Compound, Symmetry, System, Functional, Remark, Result, measured
K2Te, Fm-3m, +3% uniaxial strain along [001], PBEsol, -, total energy per atom referenced to zero strain 2.301 meV atom⁻¹; uniaxial tensile stress (negative in compression) 0.574 GPa, -
HfTiNS, P6_3mc, -, r²SCAN, -, resistivity ρ at 300 K 27.3 μΩ·cm, -
Ba3Se2Te, P-3m1, -, r²SCAN, -, bulk modulus K 35 GPa, -
Na2NiO2, P-3m1, -, CHGNet 0.3.0 (machine-learned potential), doubtful: it relaxed to a cell whose proportions differ from the given one's by over 8%, lowest optical phonon frequency at Γ (imaginary shown as negative) 143.6 cm^-1, -
Cs2CrF5, P4/mmm, -, MACE-MPA-0+D3(BJ) (machine-learned potential), -, Debye temperature (elastic) 196.4 K, -
cubic aluminum nitride, F-43m, -, PET-OMAD-S (machine-learned potential), -, atomic volume 10.5 Å³ per atom, AlN (P63mc): volume = 10.43 Å³/atom (diffraction)
CaGa2O4 (calcium gallate), P2_1/m, -, MACE-MPA-0 (machine-learned potential), -, bulk modulus K 132 GPa, -
BaMgBiH, P4/nmm, -, WC, -, theoretical min. direct gap 1.053 eV, -
FeAu7, Fm-3m, -, r²SCAN, not the ground state; without LO-TO splitting, ω_max(Γ) 155 cm^-1, -
ZrHf2TaN4, P2/m, -, SevenNet-0 (machine-learned potential), -, GH 77.16 GPa; Hill-averaged Young's modulus 212.9 GPa; Hill-averaged Poisson ratio 0.380; longitudinal sound velocity vl (polycrystalline) 5.702 km/s; polycrystalline shear wave velocity 2.510 km/s; Debye temperature (elastic) 372.5 K, -
Pt3CuAl2, P3m1, -, WC, -, atomic volume 14.6 Å³ per atom, -
RbNaTl2BrCl3, Pm, -, HSE06, -, theoretical band-gap energy 4.19 eV, -
HfO2 (hafnium oxide), C2/m, -, OFR2, -, atomic volume 14.2 Å³ per atom, HfO2 (P21/c): volume = 11.53 Å³/atom (diffraction)
K2NaI2Br, Immm, -, PET-OMat-S (machine-learned potential), -, atomic volume 40.2 Å³ per atom, -
IrCuAl2, P63mc, -, LDA, -, N(E) within ~0.2 eV of EF 0.395 states/eV per atom, -
Hf2GaC, R-3m, "under uniaxial strain of +1.5% in the [11-20] direction, other dimensions fixed", SevenNet-l3i5 (machine-learned potential), -, total energy per atom referenced to zero strain 2.507 meV atom⁻¹; uniaxial tensile stress (negative in compression) 3.201 GPa, -
HfSe3, P21/m, +1.5% uniaxial strain along [010], optB88-vdW, -, lowest optical phonon frequency at Γ (imaginary shown as negative) 41.46 cm^-1, -
Sn3GeSe8, C2, -, WC, -, "harmonic mean of the directional hole effective masses 0.341 m_0; E_mix (ref. GeSe2 and SnSe2, both I-42d) 0.337 meV atom⁻¹", -
HfTi3Si2C6, P3m1, (0001) in-plane biaxial strain of +0.75%, r2SCAN-L, -, atomic volume 12.8 Å³ per atom, -
MnP-type platinum monogermanide, -, (001) in-plane biaxial strain of -3%, r2SCAN+D3(BJ)-ATM, -, N(E) within ~0.2 eV of EF 0.276 states/eV per atom; total energy per atom referenced to zero strain 23.70 meV atom⁻¹; average in-plane stress (tensile positive) -7.647 GPa, -
Al5GaSn, P4/mmm, on the lattice of Mg5GaSn, LDA, -, N(E) within ~0.2 eV of EF 0.447 states/eV per atom, -
Zr2MoAu, P4/mmm, -, MS-PBEl, -, atomic volume 19.1 Å³ per atom, -
Mn (manganese), R-3m, pressure: 10 GPa, rev-vdW-DF2, -, N(E) within ~0.2 eV of EF 1.385 states/eV per atom; ⟨vF⟩ 3.014 10⁵ m/s, -
Mg6GeO8, Fm-3m, -, mBJ, doubtful, harmonic mean of the directional hole effective masses 1.570 m_0, -